HSE06 hybrid DFT gives Ag₂InBSe₄ in #82 a calculated least direct gap of 1.63 eV. HSE06 hybrid DFT gives AgZn₂AlS₄ in #121 a calculated least direct gap of 3.04 eV, a density of 3.96 g/cm³ and an energy above competing phases of 11 meV/atom. HSEsol gives MgCd₂Te₃ in #9 a calculated least direct gap of 2.07 eV, a calculated band gap with spin-orbit coupling of 1.78 eV, a density of 5.19 g/cm³ and an energy above competing phases of 2 meV/atom. HSE06 hybrid DFT predicts that AgAlSnS₄ in #82 has a calculated least direct gap of 2.85 eV. HSE06 hybrid DFT predicts that MnSe in P63mc has a calculated least direct gap of 3.33 eV. When MnSe (P63mc) is measured, the band gap is 3.5 eV (nanostructure, optical gap). r2SCANh gives GaAl2As3 in Cc a calculated least direct gap of 2.57 eV, a calculated band gap with spin-orbit coupling of 2.13 eV, a density of 4.25 g/cm³ and an energy above competing phases of 4 meV/atom. HSE06 hybrid DFT predicts that Ca₅Sb₂Te₂ in #64 has a calculated least direct gap of 1.32 eV, a calculated band gap with spin-orbit coupling of 1.13 eV, a density of 4.08 g/cm³ and an energy above competing phases of 27 meV/atom. r2SCAN meta-GGA gives Ga2SiTe in P-4m2 a calculated least direct gap of 1.35 eV. HSE06 hybrid DFT predicts that PrHfF₇ in #4 (remark: 4f levels left out) has a calculated least direct gap of 9.15 eV and a calculated band gap with spin-orbit coupling of 9.06 eV. HSE06 hybrid DFT gives ordered Cd₀.₂Zn₀.₈Te in #82 a calculated least direct gap of 2.00 eV, a calculated band gap with spin-orbit coupling of 1.69 eV, a density of 5.57 g/cm³ and an energy above competing phases of 5 meV/atom. PBE0 gives smirnite (Bi₂O₂(TeO₃)) a calculated least direct gap of 4.28 eV, a density of 7.65 g/cm³ and an energy above competing phases of -48 meV/atom. Experimentally, Bi2O2(TeO3) (Aem2) has a band gap of 3.21 eV and a density of 7.78 g/cm³ (smirnite, specific gravity). HSE06 hybrid DFT predicts that CsDyBeTe₃ in #63 (remark: 4f levels left out) has a calculated least direct gap of 2.06 eV and a calculated band gap with spin-orbit coupling of 1.73 eV. HSE06 hybrid DFT predicts that Al₄TiO₈ in #12 has a calculated least direct gap of 4.28 eV, a density of 3.58 g/cm³ and an energy above competing phases of 18 meV/atom. HSE06 hybrid DFT predicts that Li₂CdGeTe₄ in #121 has a calculated least direct gap of 1.61 eV, a calculated band gap with spin-orbit coupling of 1.27 eV, a density of 4.74 g/cm³ and an energy above competing phases of 5 meV/atom. HSE06 hybrid DFT gives SrSn₃Se₄ in #65 a calculated least direct gap of 0.13 eV. r2SCAN meta-GGA gives Cu₂HgO₄ in #14 a calculated least direct gap of 0.86 eV. HSE06 hybrid DFT gives Al₂GeTe in #122 a calculated least direct gap of 1.64 eV, a density of 3.94 g/cm³ and an energy above competing phases of -1 meV/atom. HSE06 hybrid DFT predicts that CaAgAs in #62 has a calculated least direct gap of 0.33 eV. HSE06 hybrid DFT predicts that Ag₅BiO₄ in #14 has a calculated least direct gap of 2.69 eV, a density of 7.91 g/cm³ and an energy above competing phases of 5 meV/atom. HSE06 hybrid DFT predicts that BaSnI₄ in #13 has a calculated least direct gap of 3.22 eV, a density of 4.67 g/cm³ and an energy above competing phases of 25 meV/atom. HSE06 hybrid DFT predicts that MnSc₂O₄ in #227 has a calculated least direct gap of 4.48 eV, a density of 4.03 g/cm³ and an energy above competing phases of 1 meV/atom. HSE06 hybrid DFT predicts that V7(PO4)6 in P-1 has a calculated least direct gap of 0.06 eV. HSE06 hybrid DFT gives cesium metavanadate in #57 a calculated least direct gap of 4.73 eV. HSE06 hybrid DFT gives KLiZn₃O₄ in #8 a calculated least direct gap of 3.35 eV.